When B₄P₃As in I4̄2m, No. 121 is calculated with DFT-PBEsol (remark: doubtful: it relaxed to a cell whose proportions differ from the given one's by over 8%), the V/N is 12.0 Å3/atom.
We ran DFT-HSE06 on Pb₆STe₅ in P3̄m1, No. 164 and found that its V/N is 33.1 Å3/atom.
We ran HSE06+D3 on NbSe₂Cl₂ in P1̄, No. 2 and found that its V/N is 24.0 Å3/atom. When it is measured, the volume is 23.68 Å³/atom (diffraction).
We ran DFT-r2SCAN on ordered CaAl₀.₅Ga₁.₅B₂O₇ in R3, No. 146 and found that its V/N is 13.6 Å3/atom.
We ran MACE-MPA-0 (machine-learned potential) on Ta₂Nb₉ in C2/m, No. 12 and found that its V/N is 18.3 Å3/atom.
We ran r2SCAN+rVV10 on ZrNiGe in P4/nmm and found that its V/N is 15.6 Å3/atom.
When ordered La₃MnIn₀.₅Ga₀.₅S₇ in P3, No. 143 is calculated with r2SCAN+rVV10 (remark: not the ground state), the V/N is 23.2 Å3/atom.
When GeSeTe in P3m1, No. 156 is calculated with DFT (LDA), the V/N is 23.1 Å3/atom.